{"formula": "zirconium titanium nitride (ZrTi2N3)", "sg": "Immm", "xc": "PET-OMat-S (machine-learned potential)", "volume [Å³ per atom]": 10.5}
{"formula": "Nb4TaC2N3", "sg": "Pm", "xc": "DFT (PBE)", "volume [Å³ per atom]": 11.1}
{"formula": "face-centered cubic aluminium", "xc": "DFT (PBE)", "volume [Å³ per atom]": 16.4, "measured": "volume 16.41 Å³/atom (diffraction)"}
{"formula": "WC-type MoN", "sg": "P-6m2", "xc": "DFT (PBE)", "volume [Å³ per atom]": 10.2, "measured": "MoN (P63mc): volume 10.01 Å³/atom (diffraction)"}
{"formula": "Co-Ni-Al compound CoNiAl2", "sg": "Pmm2", "xc": "DFT (PBE)", "volume [Å³ per atom]": 12.4}
{"formula": "Co-Ni-Ag-Cu compound CoNiAg2Cu4", "sg": "P4/nmm", "xc": "PET-OMat-S (machine-learned potential)", "volume [Å³ per atom]": 13.1}
{"formula": "tantalum molybdenum nitride (TaMoN2)", "sg": "P-3m1", "xc": "MACE-MPA-0 (machine-learned potential)", "volume [Å³ per atom]": 10.5}
{"formula": "magnesium hafnium arsenide (MgHfAs2)", "sg": "I-42d", "xc": "DFT (PBEsol)", "volume [Å³ per atom]": 27.1}
{"formula": "Pb3CdSeTe3", "sg": "Amm2", "xc": "GFN1-xTB (tight binding)", "volume [Å³ per atom]": 28.9}
{"formula": "calcium magnesium hafnium germanide (CaMgHfGe2)", "sg": "Cmmm", "xc": "DFT (PBE)", "volume [Å³ per atom]": 21.4}
{"formula": "zinc-blende cadmium(II) telluride", "sg": "F-43m", "xc": "DFT-LDA", "volume [Å³ per atom]": 32.5, "measured": "volume 34.01 Å³/atom (diffraction)"}
{"formula": "BaCa", "sg": "Pm-3m", "xc": "PET-OMat-S (machine-learned potential)", "volume [Å³ per atom]": 53.3}